Rh2ZnIn in P4/mmm was studied in DFT-PBEsol, where its volume equals 14.6 Å³ per atom. InAl2BSb4 in P3m1 was studied in MACE-MPA-0 (machine-learned potential), where its volume equals 28.5 Å³ per atom. Within PET-OMat-S (machine-learned potential), Ag2InBS4 in I-4 ((001)-plane biaxial strain: +2%) is found to have a volume of 20.8 Å³ per atom. Within DFT-HSE06, CsKSe in F-43m is found to have a volume of 44.8 Å³ per atom. Within r2SCAN+D3(BJ)-ATM, Zn2GeSiN4 in I-4 is found to have a volume of 10.7 Å³ per atom. Within DFT-r2SCAN, La2Ir2Ag in Immm is found to have a volume of 22.8 Å³ per atom. BaWAs3 in C2/m was studied in DFT-PBEsol, where its volume equals 27.9 Å³ per atom. Within DFT-PBEsol, Al2In2N2PAs in Pmm2 is found to have a volume of 17.6 Å³ per atom. Cd4Zn2Se5Te in P3m1 (at a pressure of 1 GPa) was studied in HISS+SOC, where its volume equals 27.0 Å³ per atom. Within DFT (LDA), Na2PdC2 in P-3m1 (-2.4% uniaxial strain along [0001]) is found to have a volume of 16.8 Å³ per atom. Within OFR2, Ta2VSi2C5 in P3m1 is found to have a volume of 12.0 Å³ per atom. Within DFT-r2SCAN, Ba2ZrSnO6 in Fm-3m is found to have a volume of 14.5 Å³ per atom. Within DFT-PBEsol, ordered Ga0.4Al0.6As in I-4m2 is found to have a volume of 22.8 Å³ per atom. When Si (Fd-3m) is measured, the volume is 20.02 Å³/atom (diffraction). Within r2SCAN+rVV10, hexagonal diamond Si in P6_3/mmc is found to have a volume of 20.0 Å³ per atom. Within DFT-r2SCAN, Ni7Ge in Fm-3m ((001)-plane biaxial strain: +2.4%) is found to have a volume of 11.0 Å³ per atom. Within DFT-HSE06, ordered Cs0.5Rb0.5InO in Cm is found to have a volume of 27.0 Å³ per atom. Measurements on SeOF2 (Pca21) find a volume of 16.44 Å³/atom (diffraction). Within rVV10, SeOF2 in P2_1/m is found to have a volume of 15.7 Å³ per atom. ordered Hg0.25Zn0.5Cd0.25S0.25Se0.75 in Cm ((001)-plane biaxial strain: +0.75%) was studied in DFT-r2SCAN, where its volume equals 25.0 Å³ per atom. As measured, CaTe (Fm-3m) has a volume of 31.93 Å³/atom (diffraction). zinc-blende CaTe was studied in AFQMC, where its volume equals 44.2 Å³ per atom. Within DFT-r2SCAN, SrMgIn2 in Fm-3m is found to have a volume of 27.6 Å³ per atom. Bi2VSbO8 in I-4 was studied in mBEEF, where its volume equals 13.4 Å³ per atom. IrAg2Cu3 in P2/m was studied in DFT-PBEsol, where its volume equals 13.6 Å³ per atom. Within optB86b-vdW, ZnGePAs in R3m is found to have a volume of 21.7 Å³ per atom. Within r2SCAN-L, InCu in P63/mmc is found to have a volume of 19.2 Å³ per atom. Pb2AlTaO6 in Fm-3m ((001)-plane biaxial strain: -1%) was studied in DFT (LDA), where its volume equals 11.5 Å³ per atom. Within DFT-HSE06, K2TlCl3 in Immm ((100)-plane biaxial strain: +1.5%) is found to have a volume of 33.4 Å³ per atom. TlGaSSe in C2/m (-1.5% uniaxial deformation along [100]) was studied in r2SCAN+rVV10, where its volume equals 24.8 Å³ per atom. RbCl2F in P4/mmm (+0.5% uniaxial deformation along [100]) was studied in B3LYP, where its volume equals 29.0 Å³ per atom. Within DFT-PBEsol, VRuCuAu in Pmmm is found to have a volume of 13.6 Å³ per atom. Within DFT-PBEsol, LaY3Sb2Se2 in Pm ((100)-plane biaxial strain: -0.5%) is found to have a volume of 26.8 Å³ per atom. Within DFT-r2SCAN, Ta2W2Ru in Fmmm is found to have a volume of 16.2 Å³ per atom. TaRhPt in P6_3/mmc was studied in DFT-r2SCAN, where its volume equals 15.7 Å³ per atom.